{"formula": "RbAlO2", "sg": "I-42d", "xc": "hybrid DFT (HSE06)", "volume [Å³/atom]": 16, "observed": "RbAlO2 (Fd-3m): volume = 15.47 Å³/atom (diffraction)"}